{"compound": "La3Pd3O11", "space_group": "Pn-3", "method": "r²SCAN", "shear modulus [GPa]": 63, "Young's modulus [GPa]": 167}
{"compound": "PdPt3Sn4(10-12) slab", "space_group": "P-3m1", "method": "r²SCAN", "work function [eV]": 4.62}
{"compound": "MgSn2O3", "space_group": "Pnma", "method": "HSE06 with spin-orbit coupling", "calculated band gap [eV]": 1.61}
{"compound": "V4AlC3 MAX phase(10-12) slab", "method": "r²SCAN", "work function [eV]": 3.80}
{"compound": "LaNd6BiO12", "space_group": "R-3", "method": "HSE06", "remark": "4f levels left out", "calculated least direct gap [eV]": 4.34}
{"compound": "Mn4FeGeB2", "space_group": "I4/mcm", "method": "r²SCAN", "calculated band gap [eV]": 0.00}
{"compound": "Mn4(OH)9F7·H2O", "space_group": "P1", "method": "r²SCAN+rVV10", "largest atomic moment [μB]": 2.40, "magnetisation [T]": 0.00}
{"compound": "Rb2Na4Ba6Sr3Te12", "space_group": "P-3m1", "method": "rev-vdW-DF2", "energy of formation [eV/atom]": -1.51}
{"compound": "Li2Cu8Mg2As4S13", "space_group": "I222", "method": "r²SCAN", "density [g/cm³]": 3.83, "energy above competing phases [meV/atom]": 43, "cohesive energy [eV/atom]": 3.60}
{"compound": "c-Zr3N4", "space_group": "I-43d", "system": "neutral missing N atom (v_N)", "method": "r²SCAN with the RPA's correction", "energy of a vacancy of N with the RPA's correction [eV]": 2.59}
{"compound": "antiperovskite La3InN", "method": "r²SCAN", "bulk modulus [GPa]": 69}
{"compound": "Ca2VO4Cl", "space_group": "Pbcm", "method": "r²SCAN", "shear modulus [GPa]": 37, "Young's modulus [GPa]": 93}
{"compound": "Ni2Zn3Ge", "space_group": "Fd-3m", "method": "r²SCAN", "bulk modulus [GPa]": 141}
{"compound": "Ag4Ru4O13(01-12) slab", "space_group": "R-3m", "method": "r²SCAN", "surface energy [J/m2]": 0.90}
{"compound": "Rb2BeSiO4", "space_group": "F-43m", "system": "Rb vacancy", "method": "r²SCAN, against HSE06's band edges", "defect's acceptor level, above the valence-band top [eV]": 1.02, "defect's deepest level, from the nearer band edge [eV]": 1.02}
{"compound": "TlInCl2", "space_group": "P4mm", "system": "(210) surface", "method": "r²SCAN+rVV10", "remark": "perhaps lowered by a distortion", "surface energy [J/m2]": 0.28}
{"compound": "Sr2Ca3V3O13", "space_group": "P6_3/m", "method": "r²SCAN+U", "largest atomic moment [μB]": 0.88, "magnetisation [T]": 0.00, "lead of parallel spins over the best other order [meV per magnetic atom]": -5}
{"compound": "hexagonal Y2O2S", "space_group": "P-3m1", "system": "Cl on S's site", "method": "the study of a defect (r²SCAN, against HSE06's band edges)", "defect's formation energy in mid-gap, under the growth that favours it [eV]": -1.29}
{"compound": "BaThP2(10-14) slab", "space_group": "R-3m", "method": "r²SCAN", "surface energy [J/m2]": 0.59}
{"compound": "Mn5OsN2", "space_group": "Cmmm", "method": "r²SCAN", "bulk modulus [GPa]": 146}
{"compound": "NaTi7V7O24(SO4)", "space_group": "P1", "method": "r²SCAN+U", "bulk modulus [GPa]": 105}
{"compound": "Ti2CrOs3", "space_group": "P-3m1", "system": "interstitial H", "method": "r²SCAN", "binding energy of one added H atom [eV]": -0.58, "volume that one added H atom takes up [Å³]": 3.6, "change of the cell's net moment with one H atom added [μB]": 0.04}
{"compound": "Be2GaAlSbAsTe2", "space_group": "R3m", "method": "r²SCAN+rVV10", "shear modulus [GPa]": 40, "Young's modulus [GPa]": 98}
{"compound": "Mg2P3Br", "space_group": "C2/c", "method": "r²SCAN", "volume [Å³/atom]": 22.8}
{"compound": "HgZn3Si21P3", "space_group": "P-31m", "method": "r²SCAN+rVV10, for its lowest face", "surface energy [J/m²]": 0.22}
{"compound": "Sc3GaAs4", "space_group": "P-43m", "method": "r²SCAN", "bulk modulus [GPa]": 62}
{"compound": "Pr9In2As8", "space_group": "R-3m", "method": "r²SCAN+rVV10", "energy of formation [eV/atom]": -1.56}
{"compound": "CsTi2W8Si20N40", "space_group": "Pm", "method": "r²SCAN", "energy of formation [eV/atom]": -1.14}
{"compound": "Cu2WO4(010) slab", "space_group": "Pbcn", "system": "on: cation", "method": "r²SCAN", "adsorption energy of CO on a metal or metalloid ion [eV]": -0.57, "adsorption energy of H2O on a metal or metalloid ion [eV]": -0.59, "adsorption energy of CO on a metal or metalloid ion less that of H2O [eV]": 0.02}
{"compound": "polar Dion–Jacobson phase CsNdNb2O7", "method": "GGA-PBEsol", "volume [Å³/atom]": 15.1, "experiment": "volume = 15.13 Å³/atom (diffraction)"}
{"compound": "NiAl3", "space_group": "C2/m", "method": "r²SCAN", "net moment [μB/atom]": 0.00}
{"compound": "CaCoAs2O7", "space_group": "P2_1/c", "method": "r²SCAN+U", "largest atomic moment [μB]": 2.58, "magnetisation [T]": 0.00, "lead of parallel spins over the best other order [meV per magnetic atom]": -3}